DFT results

cobalt aluminide (CoAl), (110)-oriented film, ≈8 Å thick, Al → Pt substitution at the outermost Al sites
functional: DFT-LDA
workfunction: 5.58 eV

orthorhombic antimony triselenide
functional: optB88-vdW
atomic volume: 29.3 Å^3/atom
experiment: volume = 26.92 Å³/atom (diffraction)